First-principles data

formula  space group  measured  functional  computed band gap [eV]
MgGeO3  C2/m, no. 12  MgGeO3 (Pbca): optical gap = 5.68 eV (polycrystal, 295 K, diffuse reflectance)  r²SCANh  4.6